parkerite-type Rh3Bi2S2: calculated and measured properties

Debye temperature. Calculations give 213 K with r2SCAN. In the lab it is 209 K (low-temperature threefold monoclinic superstructure, single crystal, calorimetric, low-temperature specific heat).